Simulation summary

We ran DFT-r2SCAN on Ba2Mg2O2SeTe (P3m1, no. 156) and found that its E_f is -2.25 eV per atom. We ran DFT-r2SCAN on Ba2TiPtO6 (Fm-3m) and found that its E_f is -2.56 eV per atom. When Br2FNbO (C2, no. 5) is calculated with SevenNet-l3i5+D3(BJ) (machine-learned potential), the E_f is -1.94 eV per atom. We ran AFQMC on N2PRb (Fd-3m, no. 227) and found that its cohesive energy of the solid is 4.091 eV per atom. When potassium diiodoaurate (P6_3/mmc, no. 194) is calculated with DFT-HSE06, the theoretical density is 3.584 g/cm^3, the average nearest-neighbor distance ⟨dNN⟩ is 2.822 Å, the lattice constant a is 5.657 Å, the unit-cell parameter c is 16.38 Å and the mean distance between the I site and its first-shell neighbors is 2.559 Å. When BeCd2Se3 (P3m1, no. 156) is calculated with DFT (LDA), the directionally averaged hole effective mass (harmonic mean) is 0.240 m_e. When Cl4Cs2InTl (P2/m, no. 10) (on the lattice of Cs2TlInBr4) is calculated with DFT-HSE06, the calculated energy band gap is 4.05 eV. We ran DFT-r2SCAN on GeO9Sr3Ti2 (P-3m1, no. 164) (remark: doubtful) and found that its directionally averaged hole effective mass (harmonic mean) is 1.114 m_e. We ran revM06 on Al2GaN3 (Imm2, no. 44) and found that its calculated energy band gap is 6.31 eV. Experiment gives Al2GaN3 (alloy, P63mc) a band gap of 4.87 eV (film, optical transmittance and reflectance). When Al2GaN4Sc (Pm, no. 6) (-0.5% biaxial strain in the (100) plane) is calculated with DFT-r2SCAN, the total energy per atom referenced to zero strain is 0.699 meV per atom and the mean biaxial stress (tension positive) is -1.807 GPa. When Cr2Ir3Ru3 (Fmmm, no. 69) is calculated with WC, the average DOS within approximately ±0.4 eV of the Fermi level is 1.009 states/eV per atom, the degree of spin polarisation around EF is 20.03 % and the highest spin moment of any atom is 1.240 μB. We ran DFT-HSE06 on InMgSc2 (Pmmm, no. 47) and found that its calculated energy band gap is 0.00 eV. We ran MACE-MPA-0 (machine-learned potential) on SbSiTa (P4/nmm, no. 129) and found that its lowest zone-center optical phonon frequency (negative if imaginary) is 88.86 1/cm. We ran DFT-HSE06 on AgScSeTe (R-3m, no. 166) and found that its cell volume per atom is 24.8 Å^3/atom. When hexagonal GaInO3 (-1.5% uniaxial strain along [11-20]) is calculated with r2SCAN+D4, the lowest zone-center optical phonon frequency (negative if imaginary) is 85.95 1/cm, the direction-averaged optical dielectric constant is 4.058 and the long-wavelength refractive index n∞ averaged over polarisation directions is 2.014. We ran DFT-PBEsol on titanium trifluoride (Pm-3m, no. 221) (remark: without LO-TO splitting) and found that its highest Γ-point phonon frequency is 514 1/cm. We ran DSH on Ga2AlP3 (I-4m2) and found that its calculated energy band gap is 2.32 eV. When HgMg3O4 (P-43m, no. 215) is calculated with DFT-PBEsol, the bulk modulus K is 112 GPa. When Ta2WAl (Fm-3m) is calculated with PET-OMAD-S (machine-learned potential), the cell volume per atom is 16.5 Å^3/atom. We ran PET-OMAD-S (machine-learned potential) on Ga3P3Se2Te4 (P-1, no. 2) and found that its lowest zone-center optical phonon frequency (negative if imaginary) is -81.41 1/cm. We ran DFT-r2SCAN on Al2C2Sr (P-3m1, no. 164) and found that its lattice constant a is 3.519 Å, its unit-cell parameter c is 6.584 Å, its theoretical density is 3.895 g/cm^3 and its average nearest-neighbor distance ⟨dNN⟩ is 2.237 Å. When HfPdTi (P4/nmm, no. 129) (on the lattice of HfTiCu) is calculated with MACE-MPA-0 (machine-learned potential), the lowest zone-center optical phonon frequency (negative if imaginary) is 70.94 1/cm. When Ta2Ru (I4/mmm) is calculated with DFT-r2SCAN, the Debye temperature from elastic constants is 304.8 K. When SeTeTi (C2/m, no. 12) is calculated with rVV10, the average DOS within approximately ±0.2 eV of the Fermi level is 0.375 states/eV per atom. When BrCaO (C2/m, no. 12) is calculated with r2SCAN+D3(BJ), the highest Gamma-point phonon wavenumber of the calculated cell is 880.8 1/cm. We ran DFT-PBEsol on C3Si3Sn2 (Pm, no. 6) and found that its E_f is 0.33 eV per atom. When BaIn3Zn (I-4m2, no. 119) is calculated with DFT-PBEsol, the E_f is -0.34 eV per atom. When AlSe3SrTeTl (Aem2, no. 39) is calculated with DFT-PBEsol (remark: without LO-TO splitting), the highest Γ-point phonon frequency is 355 1/cm. When B2Co2Ta (I4/mmm, no. 139) (-0.75% biaxial strain in the (110) plane) is calculated with DFT-HSE06, the calculated energy band gap is 0.00 eV. We ran DFT-HSE06 on LiAgGa2S4 (I-42m) (+1.2% biaxial strain in the (001) plane) (remark: without LO-TO splitting) and found that its highest Γ-point phonon frequency is 379 1/cm. When AlBN2 (P-4m2, no. 115) (+1.5% shear strain between [100] and [001]) is calculated with PET-MAD-S 1.6 (machine-learned potential), the total energy per atom referenced to zero strain is 1.266 meV per atom and the shear stress σs is 3.351 GPa. When NbWPt2 (Pmmm) is calculated with SevenNet-0 (machine-learned potential), the G_Hill is 41.80 GPa, the E_VRH is 118.9 GPa, the VRH Poisson's ratio is 0.422, the longitudinal wave speed cL in a polycrystal is 4.217 km/s, the transverse acoustic velocity vT in polycrystalline form is 1.550 km/s and the Debye temperature from elastic constants is 208.3 K.